Computed values

Formula; Symmetry; Case; Theory; Remark; Result; measured
ZnHgBe2Te4; P3m1; -; DFT-r2SCAN; -; volume 27.1 Å3/atom; -
AlRu2Mn; R-3m; -; DFT-PBEsol; -; "density of states within about 0.4 eV of the Fermi energy 0.446 states/eV per atom; frequency of the highest optical mode at Γ in the computed cell 355.7 cm⁻¹; maximum atom-resolved spin moment 2.460 μB"; -
VCu2S4; P-42m; -; SCAN+rVV10; -; E_f -0.63 eV per atom; -
Al2NaS3I; Cm; -; DFT-PBEsol; -; static dielectric constant 7.2; -
BaLiSF; P4/nmm; -; PET-MAD-S 1.6 (machine-learned potential); -; "c44 33.18 GPa; isotropic Poisson ratio (VRH) 0.249; longitudinal sound speed in the polycrystalline material 4.581 km s⁻¹; S-wave velocity of the polycrystalline material 2.650 km s⁻¹; Debye temperature from elastic wave velocities 323.3 K"; -
Zn2MgRb2Se4; C2/m; -; DFT (LDA); -; E_f -1.07 eV per atom; -
AuSr2P; Fm-3m; -; SOGGA; -; E_f -0.82 eV per atom; -
monoclinic copper germanium sulfide; -; (010) in-plane biaxial strain of +1%; DFT-PBEsol; -; "energy relative to the unstrained structure 1.711 meV atom⁻¹; average in-plane stress (σxx + σyy)/2 (tensile > 0) 1.515 GPa"; -
IrMn; Pmma; -; DFT-PBEsol; -; "density of states within about 0.4 eV of the Fermi energy 0.782 states/eV per atom; maximum atom-resolved spin moment 1.612 μB"; -
NbLuGe4; Amm2; -; PET-OMAD-S (machine-learned potential); without LO-TO splitting; highest Γ-point phonon frequency 240 cm⁻¹; -
AgCNS; R3m; +0.5% strain applied along the [1-100] axis; DFT-PBEsol; -; "lowest ω_opt(Γ) (< 0 if imaginary) 66.90 cm⁻¹; ε∞ (isotropic average) 3.801; long-wavelength refractive index n∞ averaged over polarisation directions 1.950"; -
Pb4CGe3; P-4m2; -; DFT-PBEsol; -; "c33 65.51 GPa; c44 25.64 GPa; isotropic Poisson ratio (VRH) 0.333; longitudinal sound speed in the polycrystalline material 3.061 km s⁻¹; S-wave velocity of the polycrystalline material 1.533 km s⁻¹; Debye temperature from elastic wave velocities 168.6 K"; -
antiperovskite PbSr3O; -; (110) in-plane biaxial strain of -1%; vdW-DF2; -; lowest ω_opt(Γ) (< 0 if imaginary) 59.91 cm⁻¹; -
ordered SrTe0.25Se0.75; R-3m; -; DFT-PBEsol; -; volume 31.2 Å3/atom; -
AGSe; P-4m2; +0.8% strain applied along the [110] axis; DFT-r2SCAN; -; volume 24.8 Å3/atom; unstrained AgGaSe2 (I-42d): volume = 24.26 Å³/atom (diffraction)
PtMoNb2; Fm-3m; -; DFT-PBEsol; -; volume 16.3 Å3/atom; -
tungsten(VI) oxytetrachloride; I4; (001) in-plane biaxial strain of -1%; DFT (LDA); -; "energy relative to the unstrained structure 0.587 meV atom⁻¹; average in-plane stress (σxx + σyy)/2 (tensile > 0) -0.484 GPa"; -
Al3Sc4; P6/mmm; -; DFT (LDA); -; density of states within about 0.2 eV of the Fermi energy 1.228 states/eV per atom; -
Al2MgHf; P4/mmm; at the lattice parameters of HfZnAl2; DFT-r2SCAN; -; "density of states within about 0.2 eV of the Fermi energy 0.245 states/eV per atom; mean magnitude of the group velocity on the Fermi surface 8.086 10⁵ m/s; unscreened plasma energy averaged over polarisation directions 5.540 eV; ωp (basal plane) 5.454 eV; intraband plasma frequency ωp (E ∥ c) 5.708 eV; mean ρ0 × λ over crystal directions 15.21 10⁻¹⁶ Ω m²"; -
Zr2InB2; Cmmm; -; PET-MAD-S 1.6 (machine-learned potential); "doubtful: it relaxed to a cell whose proportions differ from the given one's by over 8%; without LO-TO splitting"; highest Γ-point phonon frequency 996 cm⁻¹; -
hexagonal close-packed palladium; -; -; DFT (LDA); without LO-TO splitting; highest Γ-point phonon frequency 232 cm⁻¹; -
GaPtSr; P-6m2; -; vdW-DF-C09; without LO-TO splitting; highest Γ-point phonon frequency 193 cm⁻¹; -
LaNi2As2; Fmmm; -; DFT-HSE06; -; density of states within about 0.4 eV of the Fermi energy 0.292 states/eV per atom; -
ScCuHfS4; Imma; -; GAM; doubtful: the gap is so narrow that the bands may be inverted; CBM effective mass 0.20 m0; -
MgCd2Sn; P4/mmm; on the lattice of MgAg2Sn; BEEF-vdW; -; lowest ω_opt(Γ) (< 0 if imaginary) 73.67 cm⁻¹; -
CuSrAsF; P4/nmm; -; r2SCAN+rVV10; -; E_f -1.98 eV per atom; -
As2OSeS; P1; (010) in-plane biaxial strain of -2.4%; rVV10; -; volume 21.4 Å3/atom; -
LiNaCsSb; R3m; -; DFT-PBEsol; doubtful: the gap is so narrow that the bands may be inverted; CBM effective mass 0.11 m0; -
ZnAuSrBa; R3m; -; DFT-PBEsol; -; resistivity ρ at 300 K 41.3 μΩ-cm; -
Au3Sr2Ge; R-3m; (0001) in-plane biaxial strain of +0.75%; HISS; -; lowest ω_opt(Γ) (< 0 if imaginary) 30.77 cm⁻¹; -
ordered Cs0.5K0.5H; R3m; -; MACE-MPA-0 (machine-learned potential); -; "c44 8.29 GPa; isotropic Poisson ratio (VRH) 0.280; longitudinal sound speed in the polycrystalline material 3.272 km s⁻¹; S-wave velocity of the polycrystalline material 1.809 km s⁻¹; Debye temperature from elastic wave velocities 200.9 K"; -
AgCuSc2Se4; Cm; pressurized to 6 GPa; DFT-r2SCAN; -; "lattice parameter a 14.27 Å; b-axis lattice constant 3.844 Å; c lattice constant 6.580 Å; D_calc 5.890 g/cm3; average nearest-neighbor distance 2.508 Å; shortest center-to-vertex distance in the Se coordination polyhedron 2.418 Å"; -